First-principles data

According to PBEsol, ZrSeS (P213) has a density of 5.208 g/cm³, a mean distance to the nearest neighbour of 2.589 Å, a lattice constant a of 6.366 Å and a mean distance from the Se site to its 3 nearest neighbours of 2.712 Å.
According to PBE, Li2MgSn (P4/mmm) has a lowest optical phonon at the zone centre (negative if imaginary) of 116.9 cm⁻¹.
According to PBEsol, thortveitite-type magnesium pyroarsenate (No. 12) ([100] axis strained uniaxially by -0.8%) (remark: without LO-TO splitting) has a highest zone-center phonon of 975 cm-1. In the lab, unstrained Mg2As2O7 (C2/m) shows a highest zone-centre phonon of 1006 cm⁻¹ (powder, highest infrared absorption maximum).
At the PBEsol level, cubic Li2AuBi (No. 216) (external pressure of 5 GPa) shows a density of states within about 0.2 eV of the Fermi level of 0.111 states/eV per atom.
At the revTPSS level, CuAl2-type dimolybdenum boride (remark: doubtful: it includes the strain energy of another functional's geometry) shows a formation energy of -0.38 eV/atom. Measurements on it find a formation enthalpy of -25.5 kcal/mol, or -0.369 eV/atom (298 K).
According to MACE-MPA-0 (machine-learned potential), rhombohedral V2WTa2C5 (No. 166) has a volume of 10.2 Å³/atom.
According to vdW-DF2, hexagonal AlCu (No. 187) has a volume of 14.5 Å³/atom. As measured, AlCu (C2/m) has a volume of 14.03 Å³/atom (diffraction).
According to PBE, orthorhombic Ti2N2O (No. 36) has an electron effective mass of 0.94 m_e.
At the vdW-DF-C09 level, cubic ZrTi3N4 (No. 221) shows a volume of 10.1 Å³/atom.
According to SevenNet-l3i5 (machine-learned potential), Li2SbNbS6 (R-3) has a formation energy of -0.60 eV/atom.
At the GW (G₀W₀@LDA) level, cubic zinc telluride (No. 216) ((001) biaxial strain, ε = +3.6%) shows a calculated band gap of 1.37 eV. In experiments on unstrained ZnTe (F-43m), the band gap is 2.26 eV.
According to LDA, α-WB (I41/amd) (-3% biaxial strain in the (001) plane, other dimensions held) has a density of states within about 0.2 eV of the Fermi level of 0.279 states/eV per atom and a mean in-plane stress, positive in tension of -30.21 GPa.
According to r²SCAN+D3(BJ), orthorhombic NbW2MoSe8 (No. 25) ((010) biaxial strain, ε = +1.5%) has a calculated band gap of 0.00 eV.
According to PBE, trigonal PtNiCu3 (No. 156) (remark: doubtful) has a density of states within about 0.2 eV of the Fermi level of 0.771 states/eV per atom.
At the PET-OMAD-S+D3(BJ) (machine-learned potential) level, trigonal HgZnSe2 (No. 156) (ordered P3m1 structure with 12% unlike-atom pairs) shows a formation energy of -0.34 eV/atom.
According to rev-vdW-DF2, rhombohedral GST (No. 160) has a volume of 30.7 Å³/atom.
At the LDA level, hexagonal Ag3Bi (No. 187) shows a formation energy of 0.21 eV/atom.
At the PBEsol level, cubic CoAu3 (No. 221) (remark: not the ground state) shows a volume of 15.6 Å³/atom.
At the PBE+U level, orthorhombic GdRhAg (No. 62) shows a largest spin moment on one atom of 6.920 μB.
At the PET-OMat-S (machine-learned potential) level, monoclinic SnPb8Si (No. 8) shows a volume of 40.0 Å³/atom.
According to r²SCAN+D3(BJ), tetragonal InGaAl2N4 (No. 111) ((001) biaxial strain, ε = +1%) has an energy relative to the unstrained cell of 1.559 meV/atom and a mean in-plane stress, positive in tension of 2.328 GPa.
According to PBEsol, tetragonal In2PAs (No. 115) (biaxially strained by +1.6% in the (110) plane, cell otherwise fixed) has a lowest optical phonon at the zone centre (negative if imaginary) of 58.77 cm⁻¹.
According to PET-OMat-S (machine-learned potential), trigonal Sc2InAlN4 (No. 156) (remark: without LO-TO splitting) has a highest zone-center phonon of 707 cm-1.
At the PBE+U level, tetragonal KMnSb (No. 129) shows a magnetic moment of 0.00 μB/atom.